r²SCAN gives AlZrC2 [R-3m] a single-crystal elastic constant C13 of 123.7 GPa, a single-crystal elastic constant C33 of 323.1 GPa, a single-crystal elastic constant C44 of 47.77 GPa, an orientationally averaged unscreened plasma frequency of 5.652 eV, an intraband plasma frequency ωp (E ∥ ab) of 5.850 eV and an ωp ∥ c of 5.235 eV. When TiNbCN (alloy, Fm-3m) is measured, the Poisson's ratio is 0.22 (sound velocity). r2SCAN+D3(BJ) predicts that TiNbCN [P4/mmm] has a single-crystal elastic constant C13 of 136.9 GPa, a single-crystal elastic constant C33 of 687.9 GPa, a single-crystal elastic constant C44 of 183.2 GPa, a Poisson's ratio (Hill) of 0.218, a longitudinal sound speed in the polycrystalline material of 9.420 km/s and a transverse acoustic velocity vT in polycrystalline form of 5.655 km/s. r²SCAN gives AlPt₂Ta [P4/mmm] a single-crystal elastic constant C13 of 221.3 GPa, a single-crystal elastic constant C33 of 272.3 GPa, a single-crystal elastic constant C44 of 132.7 GPa, a Poisson's ratio (Hill) of 0.377, a longitudinal sound speed in the polycrystalline material of 4.400 km/s and a transverse acoustic velocity vT in polycrystalline form of 1.953 km/s. GGA-PBEsol gives AlB2-type VB₂ [P6/mmm] (P = 5 GPa) a single-crystal elastic constant C13 of 149.2 GPa, a single-crystal elastic constant C33 of 540.1 GPa, a single-crystal elastic constant C44 of 257.5 GPa, a Poisson's ratio (Hill) of 0.172, a longitudinal sound speed in the polycrystalline material of 11.27 km/s and a transverse acoustic velocity vT in polycrystalline form of 7.090 km/s.